{"formula": "(100) LiZrSiAs surface", "sg": "P4/nmm", "case": "5.4 Å film", "xc": "DFT (PBEsol)", "work function [eV]": 4.15}
{"formula": "molybdenum (Mo)", "sg": "Im-3m", "case": "(110) slab, 8.9 Å film", "xc": "DFT (PBE)", "work function [eV]": 4.59, "measured": "work function = 4.95 eV ((110) face)"}